DFT results

formula; space group; system; method; remark; result; experiment
trigonal Te; P3221; -; PBE+D3(BJ); -; "C44 51.61 GPa; VRH Poisson's ratio 0.228; speed of sound (longitudinal, polycrystalline) 3.316 km s⁻¹; transverse elastic wave velocity in the polycrystal 1.969 km s⁻¹; Debye characteristic temperature from elastic data 204.9 K"; C44 31.2 GPa (trigonal, single crystal), Poisson's ratio 0.33 (hexagonal), longitudinal speed of sound 2.61 km/s, transverse speed of sound 1.41 km/s (polycrystal, 98% dense, ultrasonic pulse-echo), Debye temperature 153 K (low-temperature value)
CdIn4As4Se; R3m; -; MACE-MPA-0 (machine-learned potential); -; "C44 16.12 GPa; VRH Poisson's ratio 0.333; speed of sound (longitudinal, polycrystalline) 3.763 km s⁻¹; transverse elastic wave velocity in the polycrystal 1.882 km s⁻¹; Debye characteristic temperature from elastic data 202.6 K"; -
VHfCSi; No. 160; -; MACE-MPA-0 (machine-learned potential); -; "C44 52.42 GPa; VRH Poisson's ratio 0.309; speed of sound (longitudinal, polycrystalline) 5.104 km s⁻¹; transverse elastic wave velocity in the polycrystal 2.681 km s⁻¹; Debye characteristic temperature from elastic data 372.9 K"; -
GaScO3; No. 155; -; SevenNet-l3i5 (machine-learned potential); -; "C44 66.63 GPa; VRH Poisson's ratio 0.319; speed of sound (longitudinal, polycrystalline) 7.566 km s⁻¹; transverse elastic wave velocity in the polycrystal 3.899 km s⁻¹; Debye characteristic temperature from elastic data 584.1 K"; -
β-LiAl; Fd-3m; -; PBEsol; -; "C44 57.29 GPa; melting point 848.5 K; VRH Poisson's ratio 0.214; speed of sound (longitudinal, polycrystalline) 7.368 km s⁻¹; transverse elastic wave velocity in the polycrystal 4.445 km s⁻¹; Debye characteristic temperature from elastic data 583.3 K"; melting point 718 °C, or 991 K
Pt; Fm-3m; -; LDA; -; "C44 89.61 GPa; VRH Poisson's ratio 0.388; speed of sound (longitudinal, polycrystalline) 4.256 km s⁻¹; transverse elastic wave velocity in the polycrystal 1.822 km s⁻¹; Debye characteristic temperature from elastic data 250.1 K"; C44 77 GPa (extrapolated to 0 K), Poisson's ratio 0.39 (298 K), longitudinal speed of sound 4080 m/s (fcc, 293 K), transverse speed of sound 1.7 km/s, Debye temperature 234 K (bulk value, not surface)
AlNb6SiC4; No. 187; -; PET-MAD-S 1.6 (machine-learned potential); -; C44 166.7 GPa; -
Pd3Lu; No. 221; -; r2SCAN; -; "C44 79.03 GPa; VRH Poisson's ratio 0.319; speed of sound (longitudinal, polycrystalline) 4.288 km s⁻¹; transverse elastic wave velocity in the polycrystal 2.210 km s⁻¹; Debye characteristic temperature from elastic data 288.2 K"; -
CdHg4S5; I-4m2; -; PET-OMat-S (machine-learned potential); -; "C44 25.76 GPa; VRH Poisson's ratio 0.342; speed of sound (longitudinal, polycrystalline) 3.284 km s⁻¹; transverse elastic wave velocity in the polycrystal 1.608 km s⁻¹; Debye characteristic temperature from elastic data 179.7 K"; -
Li2TaNbO6; P4mm; -; SevenNet-l3i5+D3(BJ) (machine-learned potential); -; C44 34.39 GPa; -
Cd3Hg2S3Se2; R3m; -; PBE; -; "C44 13.47 GPa; VRH Poisson's ratio 0.355; speed of sound (longitudinal, polycrystalline) 3.414 km s⁻¹; transverse elastic wave velocity in the polycrystal 1.619 km s⁻¹; Debye characteristic temperature from elastic data 178.9 K"; -
Hg6S5Se; P3m1; -; PET-MAD-S 1.6 (machine-learned potential); -; "C44 10.94 GPa; VRH Poisson's ratio 0.385; speed of sound (longitudinal, polycrystalline) 3.061 km s⁻¹; transverse elastic wave velocity in the polycrystal 1.325 km s⁻¹; Debye characteristic temperature from elastic data 149.0 K"; -
Sn2SrCaO6; No. 123; -; rigid-ion Morse (force field); -; "C44 83.07 GPa; VRH Poisson's ratio 0.254; speed of sound (longitudinal, polycrystalline) 6.953 km s⁻¹; transverse elastic wave velocity in the polycrystal 3.994 km s⁻¹; Debye characteristic temperature from elastic data 558.8 K"; -
ZnSiSb2; R3m; -; PET-OMat-S (machine-learned potential); -; "C44 19.37 GPa; VRH Poisson's ratio 0.327; speed of sound (longitudinal, polycrystalline) 3.734 km s⁻¹; transverse elastic wave velocity in the polycrystal 1.894 km s⁻¹; Debye characteristic temperature from elastic data 206.5 K"; -
Hg5S4Se; I-4m2; -; PET-MAD-S 1.6 (machine-learned potential); -; "C44 19.51 GPa; VRH Poisson's ratio 0.391; speed of sound (longitudinal, polycrystalline) 3.032 km s⁻¹; transverse elastic wave velocity in the polycrystal 1.285 km s⁻¹; Debye characteristic temperature from elastic data 144.4 K"; -
Cd5SSe4; R3m; -; MACE-MPA-0 (machine-learned potential); -; "C44 11.08 GPa; VRH Poisson's ratio 0.357; speed of sound (longitudinal, polycrystalline) 3.354 km s⁻¹; transverse elastic wave velocity in the polycrystal 1.581 km s⁻¹; Debye characteristic temperature from elastic data 171.6 K"; -
Hf2ZnMgO6; No. 146; -; SevenNet-0+D3(BJ) (machine-learned potential); -; "C44 53.81 GPa; VRH Poisson's ratio 0.333; speed of sound (longitudinal, polycrystalline) 5.518 km s⁻¹; transverse elastic wave velocity in the polycrystal 2.763 km s⁻¹; Debye characteristic temperature from elastic data 408.2 K"; -
BiAsSeTe2; No. 160; -; PBE+D3(BJ); -; C44 35.30 GPa; -
AlLiZr4C2; No. 187; -; PET-OMat-S (machine-learned potential); -; C44 12.57 GPa; -
CoCu; P-6m2; -; EAM (force field); -; "C44 49.48 GPa; VRH Poisson's ratio 0.311; speed of sound (longitudinal, polycrystalline) 5.011 km s⁻¹; transverse elastic wave velocity in the polycrystal 2.624 km s⁻¹; Debye characteristic temperature from elastic data 387.3 K"; -
AgNi; No. 166; -; EAM (force field); -; "C44 33.42 GPa; VRH Poisson's ratio 0.367; speed of sound (longitudinal, polycrystalline) 4.309 km s⁻¹; transverse elastic wave velocity in the polycrystal 1.974 km s⁻¹; Debye characteristic temperature from elastic data 271.2 K"; -
B2 TiRu; Pm-3m; -; PBEsol; -; "C44 93.07 GPa; VRH Poisson's ratio 0.287; speed of sound (longitudinal, polycrystalline) 6.676 km s⁻¹; transverse elastic wave velocity in the polycrystal 3.649 km s⁻¹; Debye characteristic temperature from elastic data 501.0 K"; -
Ni5PdGeSi5; No. 25; -; MACE-MPA-0 (machine-learned potential); doubtful; "C44 80.56 GPa; VRH Poisson's ratio 0.338"; -
Al3Te2S; No. 164; -; SevenNet-l3i5 (machine-learned potential); -; "C44 40.98 GPa; VRH Poisson's ratio 0.272; speed of sound (longitudinal, polycrystalline) 4.516 km s⁻¹; transverse elastic wave velocity in the polycrystal 2.526 km s⁻¹; Debye characteristic temperature from elastic data 299.6 K"; -
AlLuLa2O6; No. 146; -; MACE-MPA-0 (machine-learned potential); -; "C44 51.96 GPa; VRH Poisson's ratio 0.330; speed of sound (longitudinal, polycrystalline) 5.414 km s⁻¹; transverse elastic wave velocity in the polycrystal 2.730 km s⁻¹; Debye characteristic temperature from elastic data 377.9 K"; -
CdHgBe2S4; P3m1; -; MACE-MPA-0 (machine-learned potential); -; "C44 21.52 GPa; VRH Poisson's ratio 0.329; speed of sound (longitudinal, polycrystalline) 4.446 km s⁻¹; transverse elastic wave velocity in the polycrystal 2.243 km s⁻¹; Debye characteristic temperature from elastic data 275.4 K"; -
LiICl2; R-3m; -; PBEsol+D3(BJ); -; C44 -68.87 GPa; -
SnSSe; No. 156; same cell size and shape as GeSSe; PET-MAD-S 1.6+D3(BJ) (machine-learned potential); -; C44 13.55 GPa; -
Mg7CdS6Te2; No. 156; -; PET-OMat-S (machine-learned potential); -; C44 12.95 GPa; -
In6Ni4Rb; No. 187; -; SevenNet-l3i5 (machine-learned potential); -; "C44 20.75 GPa; VRH Poisson's ratio 0.371; speed of sound (longitudinal, polycrystalline) 3.327 km s⁻¹; transverse elastic wave velocity in the polycrystal 1.507 km s⁻¹; Debye characteristic temperature from elastic data 185.8 K"; -
Zn2ZrTiO6; R3; -; rigid-ion Morse (force field); -; "C44 40.89 GPa; VRH Poisson's ratio 0.325; speed of sound (longitudinal, polycrystalline) 6.511 km s⁻¹; transverse elastic wave velocity in the polycrystal 3.314 km s⁻¹; Debye characteristic temperature from elastic data 496.9 K"; -
CdHgSeTe; No. 160; -; PBE; doubtful; "C44 11.50 GPa; VRH Poisson's ratio 0.351; speed of sound (longitudinal, polycrystalline) 2.926 km s⁻¹; transverse elastic wave velocity in the polycrystal 1.403 km s⁻¹; Debye characteristic temperature from elastic data 146.1 K"; -